DFT results

compound	symmetry	case	observed	theory	remark	result
LiNbCoAl	No. 216	-2.4% strain applied along the [110] axis	-	DFT-HSE06	-	calculated direct gap Eg,dir 1.349 eV; median photon energy hν for optical transitions 2.886 eV; strain-induced change in total energy 6.536 meV atom⁻¹; stress along the uniaxial loading direction (positive for tension) -6.721 GPa
PS₃F	No. 7	+3.6% biaxial strain parallel to (100), zero out-of-plane strain	-	revPBE0	-	calculated direct gap Eg,dir 4.264 eV
Ca₄PS₂Cl	No. 139	-	-	DFT-HSE06	-	calculated direct gap Eg,dir 2.412 eV; G_VRH 35.79 GPa; Young's modulus (Voigt–Reuss–Hill average) 87.01 GPa; C11 122.4 GPa; C12 22.20 GPa; C13 21.22 GPa
ScSb₃Se₄Te₂	No. 8	-2% strain applied along the [010] axis	-	GW (G0W0@r2SCAN)	-	calculated direct gap Eg,dir 1.276 eV
CuBi₂S₃F	No. 11	-1% strain applied along the [010] axis	-	r2SCAN-L	doubtful: the gap is so narrow that the bands may be crossed or inverted	calculated direct gap Eg,dir 0.296 eV
ordered Hg₀.₂Cd₀.₈Se₀.₂Te₀.₈	No. 8	P = 4.5 GPa	-	DFT-HSE06	-	calculated direct gap Eg,dir 1.281 eV
Mg₂LaZnAs₃	No. 194	lattice parameters set to Mg₂LaZnP₃ values	-	HSEsol	-	calculated direct gap Eg,dir 1.774 eV
ordered Mg₀.₅Cd₀.₂₅Zn₀.₂₅S	No. 8	P = 3 GPa	-	ωB97X	-	calculated direct gap Eg,dir 8.081 eV
InS	No. 58	-	smallest direct gap = 2.44 eV (single crystal, 300 K, optical measurements)	r2SCANh	-	calculated direct gap Eg,dir 2.670 eV; median photon energy hν for optical transitions 5.301 eV
C₂₀H₁₈F₂N₂O₄	No. 2	-	-	MS-B86bl	-	calculated direct gap Eg,dir 1.434 eV
SnGe₅SeTe₅	No. 6	-	-	DFT-r2SCAN	-	calculated direct gap Eg,dir 0.600 eV
AuCl3	P21/c	+2.25% biaxial strain in the (001) plane	-	DFT (LDA)	-	calculated direct gap Eg,dir 1.035 eV
C₁₂H₁₂O₄	No. 12	P = 1.5 GPa	-	DD-r2SCANH	-	calculated direct gap Eg,dir 7.741 eV
LuScC3N6	R3	-	-	DFT-r2SCAN	-	calculated direct gap Eg,dir 3.652 eV
CI₄	No. 121	[110] axis strained by +1.6%, remaining dimensions unchanged	-	r2SCAN+D3(BJ)	-	calculated direct gap Eg,dir 1.112 eV
C₂H₂N₂S	No. 62	P = 2 GPa	-	HLE16	-	calculated direct gap Eg,dir 2.391 eV
HfSSe	No. 186	-0.75% strain applied along the [11̄00] axis	-	QSGW	-	calculated direct gap Eg,dir 2.751 eV
In₂S₃	No. 9	-	In2S3 (β, I41/amd): smallest direct gap = 2.03 eV (300 K, optical)	DFT-HSE06	-	calculated direct gap Eg,dir 2.726 eV; direction-averaged hole mass mh (harmonic mean) 1.033 m_e
BaCuBiS3	P21/m	+1.5% uniaxial strain along [010]	-	GW (G0W0@r2SCAN)	-	calculated direct gap Eg,dir 1.404 eV
HfOBr₂	No. 160	P = 0.5 GPa	-	r2SCAN+D3(BJ)	-	calculated direct gap Eg,dir 2.831 eV
Mg₂Ge₅ZnO₈	No. 99	P = 1.5 GPa	-	B3LYP	-	calculated direct gap Eg,dir 2.439 eV; median photon energy hν for optical transitions 7.457 eV
Mg₂TiSiN₄	No. 31	+0.5% (001) biaxial strain	-	DFT-r2SCAN	-	calculated direct gap Eg,dir 3.342 eV
Cs2PbTe2	Ibam	-2.4% biaxial strain in the (001) plane	-	GW (G0W0@r2SCAN)	-	calculated direct gap Eg,dir 2.625 eV
zircon-type ScVO₄	No. 141	-	optical gap = 3.49 eV (77 K, lowest band of the luminescence excitation spectrum)	N12-SX	-	calculated direct gap Eg,dir 4.262 eV; median photon energy hν for optical transitions 8.249 eV
GeS₂	No. 122	[001] axis strained by +3%, remaining dimensions unchanged	-	RS-DDH	-	calculated direct gap Eg,dir 4.146 eV
ordered W₀.₅Mo₀.₅O₃	-	two-dimensional (2D) nanosheet	-	LDA+U	-	calculated direct gap Eg,dir 2.216 eV
C₅N₄	No. 161	applied [11̄00]–[112̄0] shear of +4.5%	-	DD-RSH-CAM	-	calculated direct gap Eg,dir 10.26 eV
ordered MgSiSb₀.₅P₀.₅As	No. 5	-	-	EV93	-	calculated direct gap Eg,dir 1.341 eV
Ca₂Hf₂S₃O₃	No. 42	-	-	evGW0@r2SCAN	-	calculated direct gap Eg,dir 3.356 eV
Ti5Pt3Ni2Ge5	C2	at 15 GPa	-	evGW@r2SCAN	-	calculated direct gap Eg,dir 1.239 eV
PbV₂O₆	No. 162	-	PbV2O6 (Pnma): band gap = 2.6 eV	DFT-HSE06	-	calculated direct gap Eg,dir 1.799 eV
ordered In₀.₂₅Al₀.₇₅Sb₀.₅As₀.₅	No. 160	-	-	r2SCANh	-	calculated direct gap Eg,dir 0.583 eV